According to DFT-r2SCAN, orthorhombic PtSi₄ (space group Ccce) (at 7.5 GPa) has a calculated band gap of 0.00 eV. At the MACE-MPA-0 (machine-learned potential) level, tetragonal Ni₄Ta₃ (space group I4/mmm) shows a volume of 14.0 Å³/atom. At the DFT-PBEsol level, orthorhombic Pt₃Ti₂ (space group Cmcm) shows a density of states within about 0.2 eV of the Fermi level of 0.653 states/eV per atom. According to DFT-PBEsol, Sc4GaSeS2 (space group P2/m) has an elastic Debye temperature of 430.6 K. According to DFT-PBEsol, monoclinic In₂HgCu₂Se₅ (space group Cm) has a calculated band gap of 0.00 eV. At the B1WC level, monoclinic Ac₄SiGeI₄ (space group P2/m) shows a calculated band gap of 0.96 eV. According to DFT-HSE06, rhombohedral Sr₂NI (space group R3̄m) has a bulk modulus of 45 GPa. At the r²SCAN+rVV10 level, alpha-SnSe (space group Pnma) shows a lattice constant a of 11.59 Å, a lattice constant b of 4.131 Å, a lattice constant c of 4.572 Å, a density of 5.996 g/cm³, a mean distance to the nearest neighbour of 2.755 Å and a shortest distance from Sn to its first shell of neighbours of 2.755 Å. Measurements on it find a = 11.48, b = 4.15, c = 4.43 Å (orthorhombic Pnma layered, ceramic, 300 K, Pnma setting, XRD, on the paper's own axes) and a density of 6.18 g/cm³ (theoretical (fully dense) density).